{"compound": "ScVTa2O8", "space_group": "P2, monoclinic", "system": "biaxially strained by +1.5% in the (001) plane", "method": "DFT-r2SCAN", "volume [Å³/atom]": 11.5}
{"compound": "delta-NbNi3", "system": "-2% [100] uniaxial strain", "method": "SG4", "density of states within about 0.2 eV of the Fermi level [states/eV per atom]": 0.643, "energy relative to the unstrained cell [meV/atom]": 5.055, "uniaxial stress, positive in tension [GPa]": -6.400}
{"compound": "FeMnAl2", "space_group": "P4/mmm", "method": "RPA@PBEsol", "remark": "doubtful: it includes the strain energy of another functional's geometry", "energy of formation [eV/atom]": -0.25}
{"compound": "Au3InSn2", "space_group": "P4mm, tetragonal", "system": "lattice parameters set to Co3InSn2 values", "method": "vdW-DF-C09", "density of states within about 0.2 eV of the Fermi level [states/eV per atom]": 0.288}
{"compound": "Cs2SrF4", "space_group": "I4/mmm, tetragonal", "method": "mBEEF", "remark": "doubtful", "hole mass (harmonic mean over directions) [m_e]": 6.834}
{"compound": "Pd6AuCu", "space_group": "P4/mmm", "method": "DFT (LDA)", "remark": "doubtful", "density of states within about 0.2 eV of the Fermi level [states/eV per atom]": 1.052}
{"compound": "BaHfPb2O6", "space_group": "P4mm, tetragonal", "method": "optPBE-vdW", "energy of formation [eV/atom]": -2.33}
{"compound": "C4H10N2O2", "space_group": "Pnma", "system": "-0.8% biaxial strain in the (100) plane", "method": "r²SCAN+D3(BJ)", "hole mass (harmonic mean over directions) [m_e]": 3.219}
{"compound": "C6H2F4O2", "space_group": "P21/c, monoclinic", "system": "+3% biaxial strain in (010), no Poisson relaxation", "method": "rVV10", "lowest optical phonon at the zone centre (negative if imaginary) [cm⁻¹]": 41.29}
{"compound": "Ti2MnFeIr2Al2", "space_group": "P-4m2, tetragonal", "method": "PET-OMat-S (machine-learned potential)", "lowest optical phonon at the zone centre (negative if imaginary) [cm⁻¹]": 119.4}
{"compound": "SnB2VO6", "space_group": "R-3, rhombohedral", "method": "DFT-PBEsol", "energy of formation [eV/atom]": -2.15}
{"compound": "cubic perovskite KNbO3", "system": "+3% [001] uniaxial strain", "method": "DFT-PBEsol", "remark": "doubtful: two programs disagree under PBEsol", "extinction coefficient at 193 nm": 0.519}
{"compound": "IrPtNi2Al4", "space_group": "I4mm, tetragonal", "system": "+3% [110] uniaxial strain", "method": "DFT-PBEsol", "density of states within about 0.2 eV of the Fermi level [states/eV per atom]": 0.471, "energy relative to the unstrained cell [meV/atom]": 2.143, "uniaxial stress, positive in tension [GPa]": 1.345}
{"compound": "Sr2In2Se5", "space_group": "Ima2, orthorhombic", "method": "DFT-r2SCAN", "lattice constant a [Å]": 18.76, "lattice constant b [Å]": 7.784, "lattice constant c [Å]": 7.357, "density [g/cm³]": 4.944, "mean distance to the nearest neighbour [Å]": 2.724}
{"compound": "InGa3PNSb2", "space_group": "Pmm2, orthorhombic", "method": "DFT-PBEsol", "volume [Å³/atom]": 22.4}
{"compound": "TiMo3Se6Te2", "space_group": "Cm, monoclinic", "method": "r²SCAN+D3(BJ)", "density [g/cm³]": 6.667, "mean distance to the nearest neighbour [Å]": 2.554, "lattice constant a [Å]": 27.49, "lattice constant b [Å]": 3.342, "lattice constant c [Å]": 5.904, "β of the conventional cell [°]": 102.1}
{"compound": "MgZn2S3", "space_group": "I-4m2, tetragonal", "method": "SevenNet-l3i5 (machine-learned potential)", "energy of formation [eV/atom]": -1.01}
{"compound": "W2Ru5Ni", "space_group": "Amm2", "method": "DFT-HSE06", "lowest optical phonon at the zone centre (negative if imaginary) [cm⁻¹]": 101.7}
{"compound": "BaZrAs2", "space_group": "P63/mmc, hexagonal", "system": "biaxially strained by -1% in the (10-10) plane", "method": "DFT-PBEsol", "theoretical band gap [eV]": 0.00}
{"compound": "MoCu", "space_group": "Pmma, orthorhombic", "method": "DFT-r2SCAN", "theoretical band gap [eV]": 0.00}
{"compound": "CdCoF5", "space_group": "Immm, orthorhombic", "system": "ferromagnetic", "method": "DFT-r2SCAN", "volume [Å³/atom]": 14.2}
{"compound": "Ti2ZrSe2Te4", "space_group": "P3m1, trigonal", "method": "r²SCAN+rVV10", "energy of formation [eV/atom]": -0.88}
{"compound": "Mg2FeH6", "space_group": "Fm-3m, cubic", "method": "MACE-MPA-0 (machine-learned potential)", "remark": "without LO-TO splitting", "top optical phonon [cm-1]": 1912, "experiment": "highest zone-centre phonon 1873 cm⁻¹ (Raman and inelastic neutron scattering)"}
{"compound": "La4AgAuPb4", "space_group": "Cm, monoclinic", "method": "PET-OMAD-S (machine-learned potential)", "energy of formation [eV/atom]": -0.60}